DFT results

formula; space group; theory; atomic volume [A^3/atom]; measured
Ag4 Ca1 In1; F-43m, cubic; r2SCAN; 20.4; -
RaNi2F6; P-31m; r²SCAN+U; 15.8; -
Mg1 Mn1 Zn4; F-43m, cubic; r2SCAN; 15.1; -
Al2 Ca1 Zn9; I4_1/amd, tetragonal; r2SCAN; 16.0; -
Ge3 Ru1 Sr1; P6_3/mmc, hexagonal; r2SCAN; 19.4; -
La2Ir2Sn; Immm; r2SCAN; 23.8; -
Al3 Fe4 V1; P4/mmm, tetragonal; r2SCAN; 11.9; -
B1 Co3; I-4, tetragonal; r2SCAN; 9.2; B1 Co3 (Pnma): volume = 9.54 Å³/atom (diffraction)
Fe1 Pd2 Rh1; Pmmn, orthorhombic; r2SCAN; 14.2; -
Bi1 In2 Sn2; I4/mmm, tetragonal; r²SCAN+rVV10; 27.5; -
Cr1 Hf2 S4; C2/m, monoclinic; r2SCAN; 19.1; -
Cu1 O3 Se1; P-1, triclinic; r²SCAN+U; 13.6; volume = 13.20 Å³/atom (diffraction)
Ga3 Pd1 Ru2 Sc3; P-62m, hexagonal; r2SCAN; 16.8; -
In2 Pd3 Y1; P-3m1, trigonal; r2SCAN; 18.7; -
Au2 Cd1 Ge1 Li4; P-4m2, tetragonal; r2SCAN; 15.8; -
Ag2 Zr3; I4/mmm, tetragonal; r2SCAN; 20.8; -
Ag4 Sn3 Te8; R-3m, rhombohedral; r²SCAN+rVV10; 29.8; -
Li3 Nb1 S4; I-43m, cubic; r2SCAN; 17.2; -
Eu1 F1 Sb1 Zn1; P4/nmm, tetragonal; r2SCAN; 21.3; -
H5 Rb7 Se1; Cmcm, orthorhombic; r²SCAN+rVV10; 29.4; -
Ag4 La3 Sn4; Immm, orthorhombic; r2SCAN; 25.4; -
Ba2 Cu1 F2 O2; I4/mmm, tetragonal; r2SCAN; 16.8; -
Ba1 O6 Pu1 Y1; P-31c, trigonal; r2SCAN; 17.6; -
Ga1 Rh3 Y2; R-3m, rhombohedral; r2SCAN; 17.7; -